Calculated properties

r2SCAN+U predicts that CuFeO(AsO4) (space group C2/c) has a magnetic moment of 0.0 μ_B/atom.
r2SCAN+rVV10 predicts that Mo5O14Cl2 (space group Pc) has a volume of 15 A^3/atom.
r2SCAN meta-GGA gives NiMg₄SiH₄ (space group P4̄2m) a crystallographic density D_x of 2.37 g/cm³, an energy above the lowest-energy combination of other phases of 69 meV/atom, an atomization energy per atom of 2.78 eV atom⁻¹ and a DOS at the Fermi level of 0.03 per eV per atom.
r2SCAN+U gives MoWI₂Br₄ (space group C2) a magnetic moment of 0.0 μ_B/atom.
r2SCAN+rVV10 predicts that titanium(IV) oxide(B) (space group C2/m) has a magnetic moment of 0.0 μ_B/atom.
DFT (PBE) gives copper(II) sulphide (space group P6₃/mmc) a crystallographic density D_x of 5.31 g/cm³, an energy above the lowest-energy combination of other phases of 164 meV/atom, an atomization energy per atom of 3.33 eV atom⁻¹ and a DOS at the Fermi level of 0.80 per eV per atom. Measurements on CuS (hexagonal, P63/mmc) find a density of 4.6 g/cm³ (298 K).
r2SCAN meta-GGA gives Ni₆Co₉Fe₂Y₂ (space group R3̄m) a crystallographic density D_x of 8.15 g/cm³, an atomization energy per atom of 4.79 eV atom⁻¹ and a DOS at the Fermi level of 0.781 per eV per atom.
r2SCAN+U predicts that CaNi3O4 (space group Pm-3n) has an E_form of -1.5 eV atom⁻¹.
r2SCAN meta-GGA predicts that LaCoSi2 (space group Cmcm) (remark: the magnetic order is undecided) has a highest magnetic moment on any atom of 0.51 μ_B, a magnetization of 0.00 T, an absolute spin polarisation at the Fermi level of 0.0 % and an energetic preference for ferromagnetism over the lowest-lying alternative ordering of -2 meV per magnetic atom.
r2SCAN meta-GGA predicts that NiY₂BaO₅ (space group Immm) has a bulk modulus B of 146 GPa.
r2SCAN meta-GGA gives Ir₂CaAs₂ (space group I4/mmm) (treated as non-magnetic) a volume of 19 A^3/atom.
r2SCAN meta-GGA predicts that Mn₃NiS₆ (space group P3̄1c) has a magnetic moment of 0.9 μ_B/atom.
r2SCAN meta-GGA gives SrCa2SnS4 (space group Cm) a crystallographic density D_x of 3.46 g/cm³, an energy above the lowest-energy combination of other phases of 30 meV/atom and an atomization energy per atom of 4.57 eV atom⁻¹.
r2SCAN+D4 gives NbMoO4 (space group C2/m) a crystallographic density D_x of 6.17 g/cm³ and an energy above the lowest-energy combination of other phases of 37 meV/atom.
r2SCAN meta-GGA gives Zn₂IrSr (space group Cmcm) (treated as non-magnetic) a crystallographic density D_x of 7.98 g/cm³, an atomization energy per atom of 3.32 eV atom⁻¹ and a DOS at the Fermi level of 0.55 per eV per atom.
r2SCAN meta-GGA predicts that LiC₆I (space group P3) has a calculated band gap E_g of 0.0 eV.
r2SCAN meta-GGA gives HfRuP (space group P-62m) a volume of 15 A^3/atom.
r2SCAN meta-GGA gives NiTi₃B₂ (space group Amm2) a calculated band gap E_g of 0.0 eV.
r2SCAN meta-GGA gives Gd2AlGe2 (space group P4/mbm) a magnetic moment of 0.0 μ_B/atom.
DFT (PBE) gives Be₄CeN₄ (space group I4/m) a bulk modulus B of 198 GPa.
DFT (PBE) gives Cu₂ZrMg (space group Fm3̄m) a magnetic moment of 0.0 μ_B/atom.
DFT (PBE) predicts that MgTm₃ (space group Fm3̄m) has a crystallographic density D_x of 7.79 g/cm³ and a DOS at the Fermi level of 1.21 per eV per atom.
r2SCAN meta-GGA predicts that TaCaN₂ (space group R3̄m) has a magnetic moment of 0.0 μ_B/atom.
DFT (PBE) predicts that K2NiF4-type barium orthoplumbate has an E_form of -2.0 eV atom⁻¹.
DFT (PBE) predicts that CrGeWO6 (space group P42nm) has an E_form of -1.9 eV atom⁻¹.
r2SCAN+rVV10 gives BeGeF₄ (space group P2₁) a crystallographic density D_x of 3.35 g/cm³, an energy above the lowest-energy combination of other phases of 25 meV/atom and an atomization energy per atom of 4.76 eV atom⁻¹.
r2SCAN meta-GGA gives TcO(SO₄)·H₂O (space group P1̄) a volume of 12 A^3/atom.
DFT (PBE) predicts that Er7Ni2Te2 (space group Imm2) has a volume of 26 A^3/atom. In the lab, it shows a volume of 25.26 Å³/atom (110 K, diffraction).
r2SCAN+rVV10 (on a learned potential's structures, which DFT didn't relax again where its forces were small, with any size correction from that potential's own relaxations) gives LiGaI3 (space group P-31m) (ion: Li, by: vacancy, directions: 1) an activation energy for lithium vacancy hopping of 0.27 eV.
r2SCAN+U gives dipotassium manganate (space group Fd3̄m) a highest magnetic moment on any atom of 0.89 μ_B, a magnetization of 0.10 T and an energetic preference for ferromagnetism over the lowest-lying alternative ordering of 7.3 meV per magnetic atom.
r2SCAN meta-GGA gives Ag₂CsAs (space group I4₁/amd) a magnetic moment of 0.0 μ_B/atom.
r2SCAN meta-GGA gives K₄O₄C (space group C2/m) an E_form of -1.6 eV atom⁻¹.